Calculated properties

## tetragonal silicon carbide (SiC) (I-4)
DFT (PBEsol) results
cell volume per atom: 11 Å3/atom
expt.: SiC (R3m): volume 10.33 Å³/atom (diffraction)

## SnGeTe2 (R-3m)
DFT (r2SCAN) results
cell volume per atom: 29 Å3/atom

## MgHg3STe3 (Pmm2)
DFT (r2SCAN) results
cell volume per atom: 32 Å3/atom

## cubic strontium hexafluorogermanate (SrGeF<sub>6</sub>) (Fm-3m)
rev-vdW-DF2 results
cell volume per atom: 19 Å3/atom

## hexagonal C2 Ga1 W3 (P6<sub>3</sub>/mmc)
PET-OMat-S (machine-learned potential) results
cell volume per atom: 13 Å3/atom

## Ge2MgS2Te (P-3m1)
MACE-MPA-0 (machine-learned potential) results
cell volume per atom: 22 Å3/atom

## monoclinic Hf1 Pt1 Se8 Ti2 (P2/m)
r2SCAN+rVV10 results
cell volume per atom: 23 Å3/atom

## tetragonal Cr1 Pt1 (P4/mmm), -3% axial strain in the [001] direction
PET-OMat-S (machine-learned potential) results
cell volume per atom: 13 Å3/atom

## C16H15 (P-1), at 1 GPa
SevenNet-l3i5+D3(BJ) (machine-learned potential) results
cell volume per atom: 8 Å3/atom

## trigonal Al3 Ga3 N4 P2 (P3m1)
DFT (r2SCAN) results
cell volume per atom: 14 Å3/atom

## Ti<sub>2</sub>AlC MAX phase, -2% axial strain in the [1-100] direction
SevenNet-0 (machine-learned potential) results
cell volume per atom: 14 Å3/atom

## monoclinic Ba2 Mg2 Sb3 (C2/m), +1% axial strain in the [001] direction
hybrid DFT (HSE06) results
cell volume per atom: 34 Å3/atom

## Te3As4 (R-3m), +1.5% uniaxial strain along [0001]
r2SCAN+D3(BJ) results
cell volume per atom: 26 Å3/atom

## trigonal Co8 Mo1 Ta2 W1 (P3m1)
SevenNet-l3i5 (machine-learned potential) results
cell volume per atom: 12 Å3/atom

## trigonal O1 Ti6 (P-31m)
DFT (PBEsol) results
cell volume per atom: 15 Å3/atom
expt.: volume 15.43 Å³/atom (diffraction)

## trigonal As1 Cl1 Cu2 (P3m1)
PBEsol+D3(BJ) results
cell volume per atom: 16 Å3/atom

## rock-salt calcium oxide (Fm-3m)
DFT (LDA) results
cell volume per atom: 13 Å3/atom
expt.: volume 13.92 Å³/atom (300 K, diffraction)

## tetragonal calcium stannate (CaSnO<sub>3</sub>) (P4/mbm)
rigid-ion Morse (force field) results
cell volume per atom: 13 Å3/atom
expt.: CaSnO3 (Pm-3m): volume 10.97 Å³/atom (diffraction)

## Cu2CdGeTe4 (I-42m), +2.4% biaxial strain in the (001) plane
SOGGA results
cell volume per atom: 28 Å3/atom

## monoclinic Mo2 V7 (C2/m), external pressure of 2 GPa
DFT (PBEsol) results
cell volume per atom: 13 Å3/atom

## cubic Bi1 Ru1 Ti6 (Pm-3), external pressure of 6 GPa
HSEsol+SOC results
cell volume per atom: 16 Å3/atom

## orthorhombic Al2 B2 Co1 Mn2 (Cmmm)
SevenNet-0 (machine-learned potential) results
remark: doubtful: it relaxed to a cell whose proportions differ from the given one's by over 8%
cell volume per atom: 10 Å3/atom

## orthorhombic Al1 Cu2 Ga4 In1 La2 (Pmm2), +1.5% equibiaxial strain in (100)
hybrid DFT (HSE06) results
cell volume per atom: 21 Å3/atom

## tetragonal Al4 Cr3 (I4/mmm), -0.8% equibiaxial strain in (001)
DFT (PBEsol) results
cell volume per atom: 13 Å3/atom

## rhombohedral Cr1 Ta3 Zr2 (R-3m)
DFT (PBEsol) results
cell volume per atom: 18 Å3/atom

## fcc argon, +0.8% equibiaxial strain in (111)
SCAN+rVV10 results
cell volume per atom: 33 Å3/atom

## RuCo2Si4 (R-3m)
MACE-MPA-0 (machine-learned potential) results
cell volume per atom: 13 Å3/atom

## monoclinic Cd1 Li2 Se3 Si1 Te1 (Cm)
DFT (PBEsol) results
cell volume per atom: 25 Å3/atom

## Au3InSb2 (Cmcm), +2% uniaxial strain along [100]
DFT (r2SCAN) results
cell volume per atom: 23 Å3/atom

## tetragonal Sr4 Zn1 (I4/mmm)
PET-OMAD-S (machine-learned potential) results
cell volume per atom: 42 Å3/atom

## TiMoCN (R3m)
SevenNet-0 (machine-learned potential) results
cell volume per atom: 10 Å3/atom

## tetragonal ruthenium sesquisilicide
DFT (PBEsol) results
cell volume per atom: 14 Å3/atom
expt.: volume 13.47 Å³/atom (diffraction)